At the HSEsol level, SrCd2As2(0001) (space group P-3m1) (14.7 Å thick film) shows a calculated minimum direct energy gap of 0.973 eV.
According to PBEsol, chalcopyrite CdSnP2 (space group I-42d) has an average volume per atom of 25.1 Å³/atom.
At the LDA level, the (100) surface of CaZn2Si2 (space group Imm2) (8.2 Å film) (remark: doubtful: it includes the strain energy of another functional's geometry) shows a surface energy per unit area of 1.12 J m⁻².
At the r2SCANh level, a nanosheet of B6P5N shows an ionization potential of 5.51 eV.
According to r2SCAN, PdAg3(11-20) (space group P-6m2) (4.2 Å thick film) has an average nearest-neighbor distance of 2.763 Å, a vertical distance between the film's topmost and bottommost nuclei of 2.809 Å and a closest atom–atom distance of 2.586 Å.
According to r2SCAN, Y on the Mg site in MgZn2O3 (space group Pmm2) (substituted fraction x = 1/8) has an energy of substitution of -0.57 eV.
According to rev-vdW-DF2, the (111) surface of L12 ZrIr3 (space group Pm-3m) (13.8 Å film) has a work function of 4.97 eV.
At the r2SCAN level, a nanosheet of HfZrSnS6 shows an ionization potential of 6.82 eV.
At the rVV10 level, Bi on the Te site (site 1 of 2) in a sheet of GeSb2Se2Te2 (substituted fraction x = 1/8) shows an energy of substitution of 0.73 eV.
According to PBEsol, rock salt NiH(001) (11.0 Å thick film) (remark: doubtful) has an electronic DOS in a window of about ±0.2 eV centered on the Fermi energy of 0.479 states/eV per atom.
According to PBE, Mo on the Nb site in TaNbC2 (space group P-3m1) (substituted fraction x = 1/8) has an electronic DOS in a window of about ±0.4 eV centered on the Fermi energy of 0.421 states/eV per atom.
At the PBEsol level, a film, in (100) orientation, of NbAsP (slab thickness of about 8 Å, surface indexed in the ordered cell) shows a cell length a of 3.319 Å, a length of lattice vector b of 7.569 Å, an average nearest-neighbor distance of 2.423 Å and a height difference Δz between the highest and lowest atoms of 6.342 Å.
According to PBEsol, L10 NiFe(110) (space group P4/mmm) (10.5 Å thick film) has an electronic DOS in a window of about ±0.2 eV centered on the Fermi energy of 0.870 states/eV per atom and a maximum local spin moment of 2.921 μB.
According to PBEsol, S on the Cl site (4-fold site) in Sc2PCl3 (space group P4/mmm) (dopant: S, 8.33%) has a cell length a of 5.168 Å, a cell parameter along the c axis of 4.934 Å, a mean dopant–neighbour distance over the 4 closest atoms of 2.500 Å and an atomic volume change ΔΩ/Ω0 of 0.089 %.
According to r2SCAN+D3(BJ), Mo2ReS3Se3 (space group Cm) has a formation energy per atom of -0.69 eV atom⁻¹.
According to r2SCAN+rVV10, LuNbO4 (space group P2/c) has a calculated minimum direct energy gap of 4.050 eV.
According to PBEsol, Ti on the Hf site (next to 2 C and 4 N) in Hf2CN (space group P-1) (substituted fraction x = 1/16) has an electronic DOS in a window of about ±0.4 eV centered on the Fermi energy of 0.237 states/eV per atom.
At the PBE+D3(BJ) level, Bi on the Se site in sudovikovite (PtSe2) (doped at 1 in 18, biaxially strained by +1.6% in the (0001) plane) shows an energy of substitution of 0.24 eV.
According to PET-OMat-S+D3(BJ) (machine-learned potential), a nanosheet of Sn2GeSe6 (space group C2/m) (2-layer slab) has an energy of cleavage of 0.40 J m⁻².
At the PBE level, TiSiN2O (space group P2_1) shows a relative permittivity εr (electronic contribution, averaged over directions) of 4.806 and a zero-frequency electronic refractive index (directional average) of 2.192.
According to PBEsol, C11b NbSi2 has an electronic DOS in a window of about ±0.4 eV centered on the Fermi energy of 0.342 states/eV per atom.
At the PBEsol level, VNbO4(100) (space group Imm2) (3.9 Å thick film) shows an ionization potential of 3.98 eV.
According to LDA, Ge4Si(100) (space group C2/m) (H-terminated 17.1 Å slab) (remark: doubtful) has a calculated minimum direct energy gap of 0.806 eV. In the lab, Si0.2Ge0.8 (hexagonal (lonsdaleite, 2H) random alloy, P63/mmc) shows a band gap of 0.57 eV (nanostructure, 4 K, photoluminescence).
At the HSE06@PBE level, ZrOSe(100) (space group P4/nmm) (3.6 Å thick film) shows an ionization potential of 6.10 eV.
According to PBE, a neutral vacant Ti site (site 2 of 3) in Ba2SrTi3O9 (space group P4mm) (30-atom host supercell, chemical potentials taken from the elemental phases) (remark: doubtful: it includes the strain energy of another functional's geometry) has an E_form of 14.48 eV.
At the PET-MAD-S 1.6 (machine-learned potential) level, the (010) surface of YIrC2 (space group Amm2) (11.6 Å film) shows a surface energy per unit area of 2.20 J m⁻².
According to r2SCAN, YVSi2S2 (space group P4mm) has an electronic DOS in a window of about ±0.4 eV centered on the Fermi energy of 0.317 states/eV per atom, a near-EF spin polarization of 33.36 % and a maximum local spin moment of 1.310 μB.
According to RPBE, SnGeO4(001) (space group P2_1/c) (9.8 Å thick film) (remark: doubtful: it includes the strain energy of another functional's geometry) has a surface energy per unit area of 1.11 J m⁻².
At the PBE level, a neutral vacant Y site (6-fold site) in Y3C2I (space group P-3m1) (24 atoms/cell) shows a total magnetization of the cell of 2.938 μB and a maximum local spin moment of 0.306 μB.
According to PBEsol, a neutral Zn interstitial in MgCdZn4O6 (space group Pmm2) (24-atom host supercell, chemical potentials taken from the elemental phases) has an E_form of 2.41 eV.
At the LDA level, the (001) surface of wolframite InTaO4 (space group P2/c) (10.4 Å film) shows an EA of 4.38 eV.
At the PBEsol level, Th2S3-type Ti2O3(100) (space group Pnma) (11.7 Å thick film) shows a surface energy per unit area of 1.58 J m⁻².